First-principles data

InCu$_{3}$O$_{2}$ (0001) in R$\bar{3}$m, 13.1 Å thick by DFT (PBEsol) → surface energy 0.10 J/m²
cubic CsSnI3 in Pm-3m by DFT (PBEsol) → volume 46.7 Å³ per atom [measured: CsSnI3 (Pnma): volume = 43.59 Å³/atom (300 K, diffraction)]
ordered Hf$_{0.6}$Zr$_{0.4}$N in C2/m, neutral zirconium-site vacancy (V$_\text{Zr}$), 30-atom host supercell, chemical potentials taken from the elemental phases by r2SCAN meta-GGA (remark: doubtful) → formation energy 2.54 eV
CuCrS2 in R3m, Mn substituting for Cr, 1 in 7 by r2SCAN meta-GGA → net spin moment of the cell 22 μB, largest spin moment on one atom 3.887 μB